DFT results

r2SCAN meta-GGA predicts that ScVNb2O8 (space group No. 21) has a density ρ of 4.465 g cm⁻³, a mean nearest-neighbour (NN) spacing of 1.989 Å, a length of lattice vector a of 5.568 Å, a b of 9.881 Å, a unit-cell edge length c of 5.539 Å and a ⟨d⟩ from the V site to its 6 NNs of 2.019 Å.
SCAN gives Cu (space group Fm-3m) a mean density of states in a window of roughly ±0.2 eV centred on EF of 0.283 states/eV per atom and a mean magnitude of the group velocity on the Fermi surface of 11.46 10⁵ m/s.
DFT (PBE) gives Sn2ZrTiO6 (space group No. 25) (+1% uniaxial strain along [001]) a mean atomic volume of 14.5 Å^3/atom.
HSE06@PBE gives PbZn3Se2Te2 (space group No. 8) (+1.2% biaxial strain in the (010) plane) a theoretical lowest direct bandgap of 1.949 eV.
PET-MAD-S 1.6 (machine-learned potential) gives Ru2B3 (space group No. 194) (+0.5% biaxial strain in the (0001) plane) a strain energy of 0.884 meV/atom and an avg. in-plane stress (+ = tension) of 3.028 GPa.
PET-MAD-S 1.6 (machine-learned potential) predicts that δ-HfN (on the lattice of ScN) has a speed of sound (longitudinal, polycrystalline) of 5.673 km s⁻¹, an isotropic aggregate VS of 3.128 km s⁻¹ and a ΘD (elastic) of 463.5 K. Experiment gives unstrained HfN (Fm-3m) a Debye temperature of 421 K (calorimetric).
DFT (PBE) predicts that CsVBr3 (space group No. 194) (spins ferromagnetic) has a largest atomic spin magnetic moment of 3.104 μ_B. In experiments on CsVBr3 (CsNiCl3 type, P63/mmc), the ordered moment is 1.8 μB (for V, extrapolated to 0 K, neutron diffraction).
MACE-MPA-0 (machine-learned potential) gives hexagonal ErSi2 (-2% uniaxial strain along [0001]) a strain energy of 2.984 meV/atom and a uniaxial stress (tension positive) of -2.543 GPa.
r2SCAN meta-GGA gives a nanosheet of PdTaVS6 (remark: doubtful: it includes the strain energy of another functional's geometry) a formation enthalpy of -0.77 eV/atom.
HSE06@PBE gives Sr2YSbO6 (space group No. 87) a theoretical E_gap of 5.38 eV.
rigid-ion Morse (force field) gives θ-Al2O3 (space group C2/m) (+1.6% biaxial strain in the (001) plane, other dimensions held) a strain energy of 6.567 meV/atom and an avg. in-plane stress (+ = tension) of 7.196 GPa.
PET-MAD-S 1.6 (machine-learned potential) predicts that ordered Ge0.5Si0.5C (space group No. 186) has a mean atomic volume of 11.1 Å^3/atom.
r2SCAN meta-GGA predicts that fluorite-type PtAl2 (space group Fm-3m) (+1% biaxial strain in the (001) plane) has a mean density of states in a window of roughly ±0.2 eV centred on EF of 0.381 states/eV per atom and a mean magnitude of the group velocity on the Fermi surface of 10.30 10⁵ m/s.
DFT-LDA predicts that NaCl-type LiH (+2% uniaxial strain along [111], other dimensions held) (remark: without LO-TO splitting) has a maximum zone-center phonon frequency (no LO-TO splitting) of 636 cm-1. As measured, unstrained LiH (Fm-3m) has a highest zone-centre phonon of 592 cm⁻¹ (zone-centre TO phonon).
DFT-LDA gives TiO2 (space group No. 136) (on the lattice of SnO2) (remark: doubtful) a theoretical E_gap of 1.48 eV. Experiment gives unstrained TiO2 (rutile, P42/mnm) a band gap of 3.0 eV.
DFT (PBEsol) gives LuScSi2O7 (space group No. 15) (C2 order with 33% unlike pairs) a mean atomic volume of 12.0 Å^3/atom.
SevenNet-0 (machine-learned potential) predicts that ReO3-type WO3 (remark: without LO-TO splitting) has a maximum zone-center phonon frequency (no LO-TO splitting) of 593 cm-1.
DFT-LDA predicts that Zn4SnGeSi2N8 (space group No. 1) (-3% uniaxial strain along [100], other dimensions held) has a theoretical lowest direct bandgap of 2.261 eV.
PBE+D4 gives CuAgCl2 (space group No. 115) (at 3 GPa) (remark: without LO-TO splitting) a maximum zone-center phonon frequency (no LO-TO splitting) of 266 cm-1.
optB88-vdW gives Ta2NbSe2Te4 (space group Cm) a mean atomic volume of 26.3 Å^3/atom.
PET-OMAD-S (machine-learned potential) gives ZrNbN2 (space group No. 166) a configurational energy (P3m1 ordering taken as zero) of -7.746 meV/atom.
GW (G0W0@PBE) predicts that hexagonal ZnSe has a theoretical E_gap of 2.38 eV. In the lab, ZnSe (P63mc) shows a band gap of 2.8 eV (wurtzite).
EAM (force field) gives L10 PtPd (+1.5% biaxial strain in the (001) plane, other dimensions held) (remark: without LO-TO splitting) a maximum zone-center phonon frequency (no LO-TO splitting) of 181 cm-1.
PBE+D3(BJ) predicts that WMoS2Se2 (space group No. 156) (+2.4% shear strain between [11-20] and [0001]) has a mean nearest-neighbour (NN) spacing of 2.456 Å, a minimum first-shell coordination distance d_min of W of 2.411 Å and a maximum first-shell W–neighbour separation r_max of 2.531 Å.
PET-OMat-S (machine-learned potential) gives BaSn2Bi2 (space group P-3m1) an elastic stiffness constant C44 of 9.58 GPa and a ν (Hill average) of 0.414.
DFT-LDA predicts that CdGeP2 (space group R3m) (+1.5% biaxial strain in the (0001) plane) (remark: doubtful) has a mean magnitude of the group velocity on the Fermi surface of 3.624 10⁵ m/s.
SevenNet-l3i5 (machine-learned potential) predicts that Au4InAg (space group No. 146) (+2% biaxial strain in the (0001) plane, other dimensions held) has a strain energy of 9.311 meV/atom and an avg. in-plane stress (+ = tension) of 3.741 GPa.
DFT (PBE) predicts that GeZr2SiO8 (space group No. 35) has a mean atomic volume of 10.9 Å^3/atom.
HSE06@PBE gives a sheet of In3AlGa2Se6 a theoretical lowest direct bandgap of 2.575 eV.
DFT (PBEsol) predicts that K2VNbO6 (space group No. 123) (remark: doubtful: the gap is so narrow that the bands may be crossed or inverted) has a theoretical E_gap of 0.08 eV.
r2SCAN meta-GGA predicts that BiSbO4 (space group No. 65) (remark: without LO-TO splitting) has a maximum zone-center phonon frequency (no LO-TO splitting) of 716 cm-1. As measured, BiSbO4 (C2/c) has a highest zone-centre phonon of 783 cm⁻¹ (powder, Raman).
DFT (PBEsol) gives Sc3GaN4 (space group Cmmm) a formation enthalpy of -1.57 eV/atom.